{"formula": "ZrWTi2", "sg": "No. 225", "xc": "DFT (LDA)", "calculated bandgap [eV]": 0.00}
{"formula": "Cs2KAuF6", "sg": "No. 225", "xc": "HSEsol", "remark": "doubtful: a missing or small moment may come from starting with too little spin, or none", "density of electronic states g(E) within roughly 0.2 eV on either side of the Fermi level [states/eV per atom]": 1.021}
{"formula": "MnAl2Pd9", "sg": "No. 164", "xc": "MACE-MPA-0 (machine-learned potential)", "formation energy per atom [eV atom⁻¹]": -0.50}
{"formula": "TiZnGa", "sg": "P-6m2", "xc": "HSEsol", "lowest Γ-point phonon frequency excluding acoustic modes (imaginary reported as negative) [cm-1]": 83.33}
{"formula": "La2Al3Ge", "sg": "Pmm2", "xc": "HISS", "average volume per atom [Å^3/atom]": 24.3}
{"formula": "K5AuO2Se", "sg": "P4/mmm", "xc": "DFT-HSE06", "calculated E_g^dir [eV]": 2.717}
{"formula": "Cd2Hg4STe5", "sg": "No. 156", "xc": "r2SCAN+rVV10+SOC", "average volume per atom [Å^3/atom]": 32.8}
{"formula": "La6SbPSe4", "sg": "No. 12", "case": "in the La6AsPSe4 lattice", "xc": "DFT-HSE06", "density of electronic states g(E) within roughly 0.4 eV on either side of the Fermi level [states/eV per atom]": 0.367}
{"formula": "TiTaNbRu3", "sg": "No. 156", "xc": "SOGGA", "calculated bandgap [eV]": 0.00}
{"formula": "AuIn", "sg": "I41/amd", "xc": "PET-MAD-S 1.6 (machine-learned potential)", "average volume per atom [Å^3/atom]": 19.9}
{"formula": "Ti3Ir2NiAl3", "sg": "No. 189", "case": "ε_biax = +3% in the (0001) plane", "xc": "DFT (LDA)", "density of electronic states g(E) within roughly 0.2 eV on either side of the Fermi level [states/eV per atom]": 0.580, "strain energy E_s [meV atom⁻¹]": 25.41, "average in-plane stress (tensile positive) [GPa]": 9.097}
{"formula": "Au3NbTe4", "sg": "No. 215", "xc": "DFT-r2SCAN", "formation energy per atom [eV atom⁻¹]": -0.30}
{"formula": "CaSnAs2", "sg": "No. 122", "xc": "vdW-DF-cx", "remark": "doubtful: it relaxed to a cell whose proportions differ from the given one's by over 8%", "m_e* [m_e]": 0.11}
{"formula": "Mo3Ta2NbC6", "sg": "No. 164", "xc": "PET-OMAD-S (machine-learned potential)", "single-crystal elastic constant C44 [GPa]": 193.1, "ν_VRH": 0.296, "aggregate compressional wave velocity V_P [km s⁻¹]": 6.951, "transverse acoustic velocity v_T in polycrystalline form [km s⁻¹]": 3.742, "θ_D from elastic constants [K]": 566.8}
{"formula": "Ta5Mo3", "sg": "No. 25", "xc": "DFT-PBEsol", "remark": "without LO-TO splitting", "maximum zone-center phonon frequency (no LO-TO splitting) [cm-1]": 246}
{"formula": "BaAu2Bi2", "sg": "No. 11", "case": "in the BaAu2Sb2 lattice", "xc": "DFT-PBEsol", "mean nearest-neighbor separation [Å]": 2.857, "mean first-shell distance at the Bi site [Å]": 2.821}
{"formula": "Ag2CuAl", "sg": "Pmmm", "xc": "AM05", "formation energy per atom [eV atom⁻¹]": -0.03}
{"formula": "ZrRuNiGa", "sg": "No. 216", "xc": "WC", "density of electronic states g(E) within roughly 0.2 eV on either side of the Fermi level [states/eV per atom]": 0.718, "mean Fermi velocity ⟨v_F⟩ [10⁵ m/s]": 3.510}
{"formula": "TaSnSi2CGe3", "sg": "No. 8", "xc": "HISS", "density of electronic states g(E) within roughly 0.2 eV on either side of the Fermi level [states/eV per atom]": 0.237}
{"formula": "KHO", "sg": "No. 36", "xc": "DFT-HSE06", "calculated E_g^dir [eV]": 5.626}
{"formula": "CoPtSi4", "sg": "P4/mmm", "xc": "BEEF-vdW", "lowest Γ-point phonon frequency excluding acoustic modes (imaginary reported as negative) [cm-1]": 123.0}
{"formula": "InGa2NAs2", "sg": "Imm2", "xc": "PET-MAD-S 1.6 (machine-learned potential)", "formation energy per atom [eV atom⁻¹]": -0.20}
{"formula": "AgZnGaS3", "sg": "No. 8", "xc": "PET-OMAD-S (machine-learned potential)", "formation energy per atom [eV atom⁻¹]": -0.61}
{"formula": "MgAgGaTe3", "sg": "No. 8", "xc": "DFT-PBEsol", "formation energy per atom [eV atom⁻¹]": -0.40}
{"formula": "CsBaF3", "sg": "No. 161", "xc": "PBE0+SOC", "single-crystal elastic constant C33 [GPa]": 31.46, "single-crystal elastic constant C44 [GPa]": 13.65, "ν_VRH": 0.329, "aggregate compressional wave velocity V_P [km s⁻¹]": 3.263, "transverse acoustic velocity v_T in polycrystalline form [km s⁻¹]": 1.647, "θ_D from elastic constants [K]": 187.3}
{"formula": "ZnC4H4Se3S", "sg": "No. 1", "xc": "DFT-r2SCAN", "remark": "doubtful", "orientationally averaged effective hole mass (harmonic average) [m_e]": 2.412}
{"formula": "CsRbSn2O3", "sg": "No. 166", "case": "ε_biax = -1.6% in the (10-10) plane", "xc": "DFT (LDA)", "calculated E_g^dir [eV]": 0.700}
{"formula": "PbLu2O4", "sg": "No. 63", "xc": "DFT-HSE06", "average volume per atom [Å^3/atom]": 14.6}
{"formula": "NiAs-type IrSn", "case": "ε_biax = +0.5% in the (11-20) plane", "xc": "optB88-vdW", "average volume per atom [Å^3/atom]": 20.0, "observed": "unstrained IrSn (P63/mmc): volume = 19.05 Å³/atom (diffraction)"}
{"formula": "InAl2PAs2", "sg": "No. 119", "xc": "DFT (LDA)", "calculated bandgap [eV]": 1.23}
{"formula": "Ag3Ga", "sg": "No. 221", "xc": "vdW-DF3-opt1", "density of electronic states g(E) within roughly 0.2 eV on either side of the Fermi level [states/eV per atom]": 0.318, "mean Fermi velocity ⟨v_F⟩ [10⁵ m/s]": 11.23}
{"formula": "Ba2GeO4", "sg": "Ama2", "xc": "vdW-DF-cx", "calculated bandgap [eV]": 3.50}